In2Ga3PAs4 (Cm), neutral As vacancy (site 1 of 4), 30-atom cell by r²SCAN+rVV10 → calculated max. energy gap near EF 0.384 eV, calculated ε(lowest unoccupied) − ε(highest occupied) 0.000 eV
wolframite InTaO4 (P2/c) by DD-RSH-CAM → calculated max. energy gap near EF 6.631 eV, calculated ε(lowest unoccupied) − ε(highest occupied) 6.631 eV
rhombohedral Cd5Zn2S4Se3 (R3m), neutral cadmium vacancy defect (Vac_Cd) (site 5 of 5), calculated in a cell of 42 atoms by optB88-vdW → calculated max. energy gap near EF 0.627 eV, calculated ε(lowest unoccupied) − ε(highest occupied) 0.000 eV
rhombohedral Mg2IrInO6 (R3), iron atom occupying an iridium lattice site (Fe_Ir), site fraction 1/4 by LC-ωPBE (remark: not the ground state) → calculated max. energy gap near EF 6.732 eV, calculated ε(lowest unoccupied) − ε(highest occupied) 6.732 eV, net spin magnetic moment per cell 9 Bohr magnetons, maximum local spin moment 2.704 Bohr magnetons
gamma-gallium monoselenide (R3m), indium atom occupying a selenium lattice site (In_Se) (site 2 of 2), site fraction 1/14 by DD-RSH-CAM (remark: doubtful: the run may have ended in a false, metastable or unconverged electronic or spin state) → calculated max. energy gap near EF 0.532 eV, calculated ε(lowest unoccupied) − ε(highest occupied) 0.000 eV, net spin magnetic moment per cell 0.250 Bohr magnetons, maximum local spin moment 0.029 Bohr magnetons; vs experiment: undoped GaSe (R3m): band gap = 2.0 eV
1T-titanium disulphide by MS0 → calculated max. energy gap near EF 0.362 eV, calculated ε(lowest unoccupied) − ε(highest occupied) 0.362 eV; vs experiment: band gap = 0.3 eV (give or take 0.1, an indirect gap, at an unstated temperature, by angle-resolved photoemission, on a nearly stoichiometric sample)
CuWO3F2 (P21/m), Ni substituting for Cu, 1 in 4 by HSE06 → calculated max. energy gap near EF 3.763 eV, calculated ε(lowest unoccupied) − ε(highest occupied) 3.763 eV, net spin magnetic moment per cell 5 Bohr magnetons, maximum local spin moment 1.794 Bohr magnetons
Na2TlBiI6 (R3), neutral Tl-on-Na antisite (site 2 of 2), 30-atom cell by HSE06 → calculated max. energy gap near EF 2.781 eV, calculated ε(lowest unoccupied) − ε(highest occupied) 2.781 eV
chalcopyrite cadmium silicon diarsenide, manganese atom occupying a silicon lattice site (Mn_Si), 6.25% Mn-doped by HSE06 → calculated max. energy gap near EF 0.887 eV, net spin magnetic moment per cell 3 Bohr magnetons, maximum local spin moment 4.019 Bohr magnetons; vs experiment: undoped CdSiAs2 (chalcopyrite, I-42d): band gap = 1.51 eV
YCuO3 (Pbcm) by PBEsol → calculated max. energy gap near EF 1.039 eV, calculated ε(lowest unoccupied) − ε(highest occupied) 1.039 eV
tetragonal Cd4SSeTe2 (I-42m), arsenic atom occupying a sulfur lattice site (As_S), site fraction 1/4 by PBEsol → calculated max. energy gap near EF 0.317 eV, calculated ε(lowest unoccupied) − ε(highest occupied) 0.000 eV
Bi3SbSTe5 (Cm), neutral Te vacancy (site 1 of 5), 30-atom cell by HISS → calculated max. energy gap near EF 0.526 eV, calculated ε(lowest unoccupied) − ε(highest occupied) 0.526 eV